Computed values

Formula; Symmetry; Theory; Remark; Heat of formation [eV atom⁻¹]; experiment
InAl5P6; C222; PBEsol; -; -0.51; -
AlSrSi; P4/nmm; rSCAN; doubtful: it includes the strain energy of another functional's geometry; -0.33; -
AlZnCu₄TiSc; P4/mmm; HSE06; doubtful: it includes the strain energy of another functional's geometry; -0.30; -
PtNb; P4/mmm; PET-OMat-S (machine-learned potential); -; -0.64; -
Al₂AsSb; R3m; r²SCAN+D4; doubtful: it includes the strain energy of another functional's geometry; -0.37; -
RhZrHf₄; P4/mmm; PET-OMat-S (machine-learned potential); -; -0.28; -
MgHgSn2AsP3; P1; SCAN; doubtful: it includes the strain energy of another functional's geometry; -0.18; -
Mg2LaAs2; P-3m1; PBEsol; -; -0.94; -
tungsten(VI) oxide; P4̄2₁m; r²SCAN+rVV10; -; -2.32; WO3 (P21/c): formation enthalpy = -842.9 kJ/mol, or -2.184 eV/atom
CSi9; I-4; r2SCAN; -; 0.05; -
ZnNbZr; I4mm; N12; -; -0.03; -
Cd₂YPO₆; R3̄; LDA; -; -2.33; -
Hg₄S₃Te; R3m; PBEsol; -; -0.16; -
Ag₂KPSe₄; I4̄2m; PBEsol+D3(BJ); -; -0.30; -
Al₃GaN₃As; R3m; vdW-DF3-opt1; -; -0.82; -
Hg₄SeSPo₂; I4̄; optB88-vdW; -; -0.06; -